Computed values

Task: estimate the r²SCAN+D3(BJ) result for arsenic dioxide (AsO2) [#53].
Answer: shear modulus (Hill average) 30.11 GPa, Young's modulus (Hill average) 79.51 GPa, Poisson's ratio (Hill average) 0.320 and density of states within about 0.4 eV of the Fermi level 0.022 states/eV per atom

Q: What does DFT (r2SCAN) give for Ba2AgMg4Al3 [#115]?
A: The volume is 28 Å³/atom.

Q: What does HISS give for elemental rhodium (Rh) [#225] ((110)-plane biaxial strain: -2%)?
A: The volume is 13 Å³/atom.
Experimentally, unstrained Rh (Fm-3m) has a volume of 13.75 Å³/atom (diffraction).

Q: What does PET-MAD-S 1.6 (machine-learned potential) give for TaW2Mo13 [P4/mmm]?
A: The lowest optical phonon at the zone centre (negative if imaginary) is 105.7 cm⁻¹.

Q: What does DFT-LDA give for MgCd5SeTe5 [#156]?
A: The mean electron effective mass is 0.07 m_e.

Q: What does DFT (r2SCAN) give for TlNiAlF6 [#149] ((0001)-plane biaxial strain: +3.6%) (remark: doubtful: two programs disagree under PBEsol)?
A: The calculated band gap is 3.3 eV.

Task: estimate the AM05 result for Y2Pd4In3 [#164] (remark: doubtful: it includes the strain energy of another functional's geometry).
Answer: formation energy -0.7 eV/atom

Task: estimate the BEEF-vdW result for Li4B4TeSSe6 [#1].
Answer: volume 18 Å³/atom

Task: estimate the PET-OMat-S (machine-learned potential) result for IrCu3Al6 [#156] (remark: without LO-TO splitting).
Answer: highest zone-center phonon frequency 375 cm-1

Q: What does DFT (PBEsol) give for NbCo [#62]?
A: The formation energy is -0.1 eV/atom.

Task: estimate the MEAM (force field) result for L12 TiPd3 [Pm-3m] (-2% biaxial strain in the (111) plane).
Answer: volume 15 Å³/atom
Measurements on unstrained TiPd3 (Pm-3m) find a volume of 13.94 Å³/atom (diffraction).

Task: estimate the DFT (r2SCAN) result for Ta7Cr [#166].
Answer: volume 17 Å³/atom